First-principles data

crystal & space group & system & observed & method & remark & result \\
\hline
CdSnGe2O4 & I4mm, No. 107 & - & - & LDA & - & isotropic shear modulus μ (Hill approximation) 24.87 GPa; Hill-averaged Young's modulus 67.25 GPa; stiffness matrix element C11 108.4 GPa; stiffness matrix element C12 105.9 GPa; stiffness matrix element C13 37.86 GPa \\
lutetium scandate (LuScO3) & R3m, No. 160 & - & - & PBEsol & - & isotropic shear modulus μ (Hill approximation) 63.67 GPa; Hill-averaged Young's modulus 169.9 GPa; stiffness matrix element C11 272.5 GPa; stiffness matrix element C12 155.3 GPa; stiffness matrix element C13 116.5 GPa; stiffness matrix element C33 229.1 GPa \\
2H-tungsten disulfide & P63/mmc, No. 194 & - & WS2 (P63/mmc): Young's modulus 302.4 GPa (monolayer) & GFN1-xTB (tight binding) & doubtful: it relaxed to a cell whose proportions differ from the given one's by over 8% & isotropic shear modulus μ (Hill approximation) 36.84 GPa; Hill-averaged Young's modulus 92.55 GPa; stiffness matrix element C11 204.6 GPa; stiffness matrix element C12 40.02 GPa; stiffness matrix element C13 15.19 GPa \\
CoPtNi2 & P2/m, No. 10 & - & - & MACE-MPA-0 (machine-learned potential) & - & isotropic shear modulus μ (Hill approximation) 104.6 GPa; Hill-averaged Young's modulus 270.9 GPa; VRH Poisson's ratio 0.294; longitudinal acoustic velocity (polycrystalline average) 5.370 km/s; polycrystalline transverse sound velocity 2.899 km/s; θD from elastic constants 416.4 K \\
CdHgZnSe3 & Imm2, No. 44 & - & - & SevenNet-l3i5 (machine-learned potential) & - & isotropic shear modulus μ (Hill approximation) 15.49 GPa; Hill-averaged Young's modulus 41.92 GPa; VRH Poisson's ratio 0.353; longitudinal acoustic velocity (polycrystalline average) 3.350 km/s; polycrystalline transverse sound velocity 1.597 km/s; θD from elastic constants 176.1 K \\
CaPbO2 & Pmma, No. 51 & - & - & MACE-MPA-0 (machine-learned potential) & - & isotropic shear modulus μ (Hill approximation) 23.93 GPa; Hill-averaged Young's modulus 61.43 GPa; VRH Poisson's ratio 0.283; longitudinal acoustic velocity (polycrystalline average) 3.420 km/s; polycrystalline transverse sound velocity 1.880 km/s; θD from elastic constants 242.1 K \\
In2ScGaO6 & P-6m2, No. 187 & in the In2ScAlO6 lattice & - & PBEsol & - & isotropic shear modulus μ (Hill approximation) 68.60 GPa; Hill-averaged Young's modulus 184.2 GPa; stiffness matrix element C11 290.7 GPa; stiffness matrix element C12 183.0 GPa; stiffness matrix element C13 130.6 GPa \\
CaCdZnS3 & P3m1, No. 156 & - & - & MACE-MPA-0 (machine-learned potential) & - & isotropic shear modulus μ (Hill approximation) 6.76 GPa; Hill-averaged Young's modulus 19.30 GPa; stiffness matrix element C11 62.39 GPa; stiffness matrix element C12 35.98 GPa; stiffness matrix element C13 31.40 GPa; stiffness matrix element C33 85.06 GPa \\
VNbTe5 & Amm2 & - & - & PET-OMat-S (machine-learned potential) & - & isotropic shear modulus μ (Hill approximation) 13.76 GPa; Hill-averaged Young's modulus 36.83 GPa; VRH Poisson's ratio 0.339; longitudinal acoustic velocity (polycrystalline average) 3.261 km/s; polycrystalline transverse sound velocity 1.611 km/s; θD from elastic constants 164.6 K \\
Ga2Al3Sb2As3 & Cm, No. 8 & - & - & MACE-MPA-0+D3(BJ) (machine-learned potential) & - & isotropic shear modulus μ (Hill approximation) 29.56 GPa; Hill-averaged Young's modulus 77.44 GPa \\
SnGe11 & P3m1, No. 156 & - & - & PET-OMAD-S (machine-learned potential) & - & isotropic shear modulus μ (Hill approximation) 34.53 GPa; Hill-averaged Young's modulus 86.42 GPa; stiffness matrix element C11 105.1 GPa; stiffness matrix element C12 35.85 GPa; stiffness matrix element C13 29.15 GPa; stiffness matrix element C33 123.0 GPa \\
LuGa2AlO6 & R3, No. 146 & - & - & MACE-MPA-0+D3(BJ) (machine-learned potential) & - & isotropic shear modulus μ (Hill approximation) 81.41 GPa; Hill-averaged Young's modulus 214.2 GPa; stiffness matrix element C11 331.5 GPa; stiffness matrix element C12 164.6 GPa; stiffness matrix element C13 119.6 GPa; stiffness matrix element C33 285.5 GPa \\
Co3ZnN & Pm-3m & - & - & MACE-MPA-0 (machine-learned potential) & - & isotropic shear modulus μ (Hill approximation) 88.79 GPa; Hill-averaged Young's modulus 234.7 GPa; stiffness matrix element C11 351.2 GPa; stiffness matrix element C12 153.3 GPa; stiffness matrix element C44 82.62 GPa; VRH Poisson's ratio 0.322 \\
zinc selenide (ZnSe) & - & - & shear modulus 28.9 GPa (polycrystal, ultrasonic pulse-echo overlap), Young's modulus 70.3 GPa (polycrystal, CVD), C11 80.7 GPa (zincblende, 298 K), C12 49.8 GPa (298 K), C44 44.1 GPa (298 K) & PET-OMAD-S (machine-learned potential) & - & isotropic shear modulus μ (Hill approximation) 27.82 GPa; Hill-averaged Young's modulus 72.65 GPa; stiffness matrix element C11 85.02 GPa; stiffness matrix element C12 51.00 GPa; stiffness matrix element C44 38.69 GPa \\
zinc tin nitride (ZnSnN2) & Ima2, No. 46 & - & - & PET-OMat-S+D3(BJ) (machine-learned potential) & - & isotropic shear modulus μ (Hill approximation) 65.32 GPa; Hill-averaged Young's modulus 169.1 GPa; highest phonon frequency at q = 0 for the cell used in the calculation 634.0 cm^-1; energy relative to the R3m ordering -45.01 meV atom⁻¹ \\
ZrMoH & Amm2, No. 38 & - & - & PET-OMat-S (machine-learned potential) & - & isotropic shear modulus μ (Hill approximation) 58.04 GPa; Hill-averaged Young's modulus 154.2 GPa; VRH Poisson's ratio 0.328; longitudinal acoustic velocity (polycrystalline average) 5.412 km/s; polycrystalline transverse sound velocity 2.738 km/s; θD from elastic constants 384.2 K \\
SrCdSnH2 & P3m1, No. 156 & - & - & vdW-DF-cx & - & isotropic shear modulus μ (Hill approximation) 28.23 GPa; Hill-averaged Young's modulus 69.93 GPa; stiffness matrix element C11 99.31 GPa; stiffness matrix element C12 40.39 GPa; stiffness matrix element C13 25.17 GPa; stiffness matrix element C33 50.61 GPa \\
Sr2ZrNbO6 & P4/mmm, No. 123 & - & - & MACE-MPA-0 (machine-learned potential) & - & isotropic shear modulus μ (Hill approximation) 77.58 GPa; Hill-averaged Young's modulus 200.1 GPa; VRH Poisson's ratio 0.290; longitudinal acoustic velocity (polycrystalline average) 7.015 km/s; polycrystalline transverse sound velocity 3.816 km/s; θD from elastic constants 523.5 K \\
LaY3Si6N8O6 & Cm & - & - & MACE-MPA-0 (machine-learned potential) & - & isotropic shear modulus μ (Hill approximation) 89.81 GPa; Hill-averaged Young's modulus 228.0 GPa; VRH Poisson's ratio 0.270; longitudinal acoustic velocity (polycrystalline average) 8.028 km/s; polycrystalline transverse sound velocity 4.510 km/s; θD from elastic constants 648.0 K \\
NiAu7 & Fm-3m, No. 225 & - & - & EAM (force field) & - & isotropic shear modulus μ (Hill approximation) 33.39 GPa; Hill-averaged Young's modulus 93.99 GPa; stiffness matrix element C11 193.3 GPa; stiffness matrix element C12 157.2 GPa; stiffness matrix element C44 50.30 GPa; VRH Poisson's ratio 0.407 \\
MoAg & Cmmm, No. 65 & - & - & MACE-MPA-0 (machine-learned potential) & - & isotropic shear modulus μ (Hill approximation) 45.66 GPa; Hill-averaged Young's modulus 126.4 GPa \\
CaBi2SnO6 & R-3, No. 148 & - & - & PBE & - & isotropic shear modulus μ (Hill approximation) 43.71 GPa; Hill-averaged Young's modulus 108.6 GPa; stiffness matrix element C11 143.4 GPa; stiffness matrix element C12 58.93 GPa; stiffness matrix element C13 27.47 GPa \\
ZrSi2GeO8 & P-1, No. 2 & - & - & MACE-MPA-0 (machine-learned potential) & - & isotropic shear modulus μ (Hill approximation) 134.3 GPa; Hill-averaged Young's modulus 336.4 GPa; VRH Poisson's ratio 0.252; longitudinal acoustic velocity (polycrystalline average) 8.978 km/s; polycrystalline transverse sound velocity 5.169 km/s; θD from elastic constants 804.7 K \\
Hf2TiNbO8 & P2/m, No. 10 & - & - & SevenNet-l3i5 (machine-learned potential) & - & isotropic shear modulus μ (Hill approximation) 81.47 GPa; Hill-averaged Young's modulus 216.7 GPa; VRH Poisson's ratio 0.330; longitudinal acoustic velocity (polycrystalline average) 6.709 km/s; polycrystalline transverse sound velocity 3.378 km/s; θD from elastic constants 490.9 K \\
RbBiTe2 & P63/mmc & - & - & MACE-MPA-0 (machine-learned potential) & - & isotropic shear modulus μ (Hill approximation) 11.62 GPa; Hill-averaged Young's modulus 29.33 GPa; stiffness matrix element C11 36.91 GPa; stiffness matrix element C12 14.46 GPa; stiffness matrix element C13 11.54 GPa; stiffness matrix element C33 36.11 GPa \\
RuCoAl & I4mm & - & - & PET-OMat-S (machine-learned potential) & - & isotropic shear modulus μ (Hill approximation) 91.83 GPa; Hill-averaged Young's modulus 235.4 GPa; stiffness matrix element C11 252.9 GPa; stiffness matrix element C12 127.0 GPa; stiffness matrix element C13 154.5 GPa; stiffness matrix element C33 238.7 GPa \\
NiFe5Pt2 & Cmmm, No. 65 & - & - & MACE-MPA-0 (machine-learned potential) & - & isotropic shear modulus μ (Hill approximation) 64.95 GPa; Hill-averaged Young's modulus 173.8 GPa; VRH Poisson's ratio 0.338; longitudinal acoustic velocity (polycrystalline average) 4.771 km/s; polycrystalline transverse sound velocity 2.361 km/s; θD from elastic constants 335.8 K \\
Cu2InGaO4 & P-3m1, No. 164 & - & - & MACE-MPA-0 (machine-learned potential) & - & isotropic shear modulus μ (Hill approximation) 43.81 GPa; Hill-averaged Young's modulus 118.1 GPa; stiffness matrix element C11 176.9 GPa; stiffness matrix element C12 83.61 GPa; stiffness matrix element C13 87.23 GPa; stiffness matrix element C33 336.9 GPa \\
rock-salt lead telluride & - & - & shear modulus 22.6 GPa, Young's modulus 56 GPa (cubic, 293 K, polycrystal average from single-crystal data), C11 107.95 GPa (single crystal, 303.2 K), C12 7.64 GPa (altaite, 298 K), C44 13 GPa (altaite, 298 K), Poisson's ratio 0.27 (cubic, polycrystal, 293 K, isotropic average from single-crystal data) & MS2 & - & isotropic shear modulus μ (Hill approximation) 27.50 GPa; Hill-averaged Young's modulus 68.18 GPa; stiffness matrix element C11 125.2 GPa; stiffness matrix element C12 2.89 GPa; stiffness matrix element C44 15.04 GPa; VRH Poisson's ratio 0.240 \\
RbKAl2H8 & Cmmm & - & - & SevenNet-0 (machine-learned potential) & doubtful & isotropic shear modulus μ (Hill approximation) 15.46 GPa; Hill-averaged Young's modulus 39.40 GPa; VRH Poisson's ratio 0.274; longitudinal acoustic velocity (polycrystalline average) 4.957 km/s; polycrystalline transverse sound velocity 2.765 km/s; θD from elastic constants 392.2 K \\
Ba2LiAlO4 & P4/mmm, No. 123 & - & - & SevenNet-0 (machine-learned potential) & - & isotropic shear modulus μ (Hill approximation) 34.24 GPa; Hill-averaged Young's modulus 89.67 GPa; stiffness matrix element C11 127.4 GPa; stiffness matrix element C12 60.18 GPa; stiffness matrix element C13 58.26 GPa; stiffness matrix element C33 102.8 GPa \\
C & Fd-3m & - & shear modulus 535 GPa (diamond, Voigt-Reuss-Hill average), Young's modulus 1000 GPa (diamond), Poisson's ratio 0.07 (diamond, CVD), Vickers hardness 96 GPa (diamond) & GFN1-xTB (tight binding) & - & isotropic shear modulus μ (Hill approximation) 508.3 GPa; Hill-averaged Young's modulus 1155 GPa; total energy with respect to the R-3m structure (form 1) -212.4 meV atom⁻¹; VRH Poisson's ratio 0.137; empirically predicted hardness HV 76.75 GPa \\